Computed values

## C₁₂H₂₃N₂P (Cmc2₁)
r2SCAN+rVV10 results
cell volume per atom: 8.7 Å³/atom

## Sc6Rh5Ge (Immm)
r2SCAN results
cell volume per atom: 16.9 Å³/atom

## CsLiTl₂Se₂ (Pmc2₁)
r2SCAN+rVV10 results
cell volume per atom: 31.5 Å³/atom

## CrPSe (P2₁3)
r2SCAN results
cell volume per atom: 17.9 Å³/atom

## Zn2MnTe3 (P3m1)
r2SCAN+rVV10 results
cell volume per atom: 29.0 Å³/atom

## CaCdSiO₄ (Pnma)
r2SCAN results
cell volume per atom: 13.5 Å³/atom

## Mn₂Co₂GeSi (Pmc2₁)
r2SCAN results
cell volume per atom: 12.5 Å³/atom

## CaSn₃ (Pm3̄m)
r2SCAN results
cell volume per atom: 26.6 Å³/atom
measured: volume = 26.49 Å³/atom (diffraction)